Computed values

Crystal & Space group & Case & experiment & Functional & Remark & Result \\
\hline
tetragonal ordered Hf0.5Ti0.5O2 & #88 & - & HfTiO4 (orthorhombic alpha-PbO2 type, disordered, Pbcn): formation enthalpy -2034 kJ/mol, or -3.513 eV/atom (powder, 298 K, oxide-melt solution calorimetry with tabulated oxide enthalpies) & PBEsol & - & formation energy from the elements -3.56 eV atom⁻¹ \\
orthorhombic HfTa2Si6 & #21 & (001) face, 19.9 Å thick & - & PBEsol & - & surface energy per unit area 2.62 J/m2 \\
orthorhombic Cd4ZnS3Se2 & #44 & - & - & PBEsol & - & effective mass of electrons 0.09 m_e \\
Ge5SiAsP5 & - & sheet & - & r2SCAN & doubtful & CBM depth below vacuum 4.06 eV \\
monoclinic Hf3SSe2Te3 & #8 & ultrathin sheet, 1 ML & - & PBE+D3(BJ) & - & cleaving energy 0.45 J/m2 \\
monoclinic Ag2Au3In5 & #6 & - & - & LDA & doubtful: the cell and its end members may not have kept one structure & mixing energy relative to AgIn and AuIn in the Pm structure -17.23 meV atom⁻¹ \\
trigonal ZrAsBr & #156 & - & - & PET-OMAD-S+D3(BJ) (machine-learned potential) & - & Voigt–Reuss–Hill shear modulus 25.84 GPa; Hill-averaged Young's modulus 62.97 GPa; elastic constant C11 103.5 GPa; elastic constant C12 29.02 GPa; elastic constant C13 8.22 GPa; elastic constant C33 58.08 GPa \\
tetragonal InGaAl2N4 & #82 & (100) face, 9.1 Å thick & - & PET-OMat-S (machine-learned potential) & - & surface energy per unit area 2.39 J/m2 \\
1T-hafnium disulphide & - & ultrathin sheet, 4L & - & rev-vdW-DF2 & - & ionisation energy 6.58 eV \\
trigonal HfTe2 (hafnium(IV) telluride) & #164 & - & - & r²SCAN+rVV10 & - & DOS near EF (about ±0.4 eV) 0.222 states/eV per atom \\
rhombohedral ordered Ge0.125Si0.875 & #146 & - & - & LDA & - & DOS near EF (about ±0.4 eV) 0.128 states/eV per atom \\
NbWSe4 & Cm & - & - & PBE+D3(BJ) & - & formation energy from the elements -0.71 eV atom⁻¹ \\
MoPBr & - & neutral P antisite on the Br site in a sheet, cell size N_atoms = 36 & - & LDA & doubtful & E_vac − EF 3.92 eV \\
monoclinic Mo2WSe3Te3 & #8 & - & - & r²SCAN+D3(BJ) & - & V/N 22.8 Å^3/atom \\
zinc-blende CdS & F-43m & (110) surface, 10.3 Å film & CdS (phase not stated): ionisation energy 6.7 eV (single crystal, (110) face, 1x1 surface) & PBEsol & - & ionisation energy 5.94 eV \\
cubic TiPdSi & #216 & (110) face, 6.2 Å thick & - & WC & - & E_vac − EF 3.87 eV \\